Task: estimate the PBEsol result for AlScO$_3$ [P2$_1$/m, no. 11].
Answer: volume per atom 11.8 Å³ per atom
In the lab, AlScO3 (Pnma) shows a volume of 9.30 Å³/atom (293 K, diffraction).

Task: estimate the BLYP result for FeLiF$_6$ [P312, no. 149] (remark: doubtful: it includes the strain energy of another functional's geometry).
Answer: E$_f$ -2.21 eV atom⁻¹

Task: estimate the PBEsol result for ordered In0.5Al0.25Ga0.25As0.5Sb0.5 [Pm, No. 6] (biaxial ε∥ = +3%, (001) plane).
Answer: volume per atom 29.5 Å³ per atom

Q: What does TASK give for Ag$_2$LaKI$_6$ [R3, no. 146]?
A: The electron band mass is 2.01 m₀.

Task: estimate the LC-ωPBE result for Sc2SeSCl2 [Pmm2].
Answer: theoretical energy band gap 7.32 eV

Q: What does WC give for NiRu$_2$Mo [P-6m2, no. 187]?
A: The theoretical energy band gap is 0.00 eV.

Q: What does r2SCAN give for CsCN [Pmmn, no. 59]?
A: The electron band mass is 0.96 m₀.

Task: estimate the HSEsol+SOC result for Hf2Pd3Ag [P4mm] (-0.5% uniaxial strain along [001]).
Answer: theoretical energy band gap 0.00 eV

Q: What does r2SCAN+SOC give for PdPtMg$_2$ [Cmmm, no. 65]?
A: The theoretical energy band gap is 0.00 eV.

Task: estimate the LDA result for Zn$_2$CdSeTe$_2$ [P2, no. 3] (under uniaxial strain of +2.4% in the [010] direction).
Answer: ΔE vs. the undeformed cell 2.947 meV per atom and uniaxial stress (tension positive) 1.622 GPa

Task: estimate the PET-MAD-S 1.6 (machine-learned potential) result for Ga$_2$PdPtTi$_2$ [P-6m2, no. 187].
Answer: E$_f$ -0.79 eV atom⁻¹

Task: estimate the LDA result for Pd$_4$TaW [P4/mmm, no. 123] (remark: doubtful: it includes the strain energy of another functional's geometry).
Answer: E$_f$ -0.23 eV atom⁻¹

Task: estimate the PBEsol result for PtSrSi$_3$ [I4mm, no. 107] (external pressure of 5 GPa).
Answer: lowest optical phonon frequency at Γ (imaginary shown as negative) 127.2 cm-1

Q: What does MACE-MPA-0 (machine-learned potential) give for ThLi$_2$Cs$_2$O$_4$ [C2/m, no. 12]?
A: The lowest optical phonon frequency at Γ (imaginary shown as negative) is 40.71 cm-1.

Task: estimate the revTPSS result for Al$_3$N$_2$As [P3m1, no. 156].
Answer: mean density of states in a window of roughly ±0.4 eV centred on E$_F$ 0.160 states/eV per atom

Task: estimate the PBEsol result for AlEuSr$_2$ [P4mm, no. 99].
Answer: ρ$_{calc}$ 3.947 g/cm3, average nearest-neighbor distance 3.426 Å, cell length a 3.913 Å, unit-cell edge length c 9.730 Å and ⟨d$_{NN}$⟩ (Eu site, 13-fold coordination) 3.695 Å

Task: estimate the r2SCAN+D3(BJ) result for InBiSb$_2$S$_6$ [R3m, no. 160].
Answer: E$_f$ -0.48 eV atom⁻¹

Task: estimate the r2SCAN result for Na4AuHCl2 [P2/m].
Answer: hole effective mass (harmonic mean over directions) 0.513 m₀

Q: What does r2SCAN give for AuTi$_2$C [R-3m, no. 166]?
A: The ρ(300 K) is 36.9 μΩ-cm.

Task: estimate the PBEsol result for In4AlAs4Sb [R3m] (+2.25% shear strain between [1-100] and [11-20]).
Answer: lowest optical phonon frequency at Γ (imaginary shown as negative) 29.97 cm-1

Q: What does PBEsol give for δ-WN [P-6m2]?
A: The mean density of states in a window of roughly ±0.2 eV centred on E$_F$ is 0.491 states/eV per atom and the ⟨v$_F$⟩ is 7.368 10⁵ m/s.

Q: What does PBEsol give for CdCN2 [I-42d] (+1.5% biaxial strain in the (100) plane)?
A: The lowest optical phonon frequency at Γ (imaginary shown as negative) is 30.73 cm-1.

Task: estimate the PET-OMat-S (machine-learned potential) result for SnPb$_2$STe$_2$ [Cm, no. 8].
Answer: frequency of the highest optical mode at Γ in the computed cell 169.5 cm-1

Q: What does SOGGA11 give for AgRhCa$_2$N [P4/mmm, no. 123]?
A: The volume per atom is 20.1 Å³ per atom.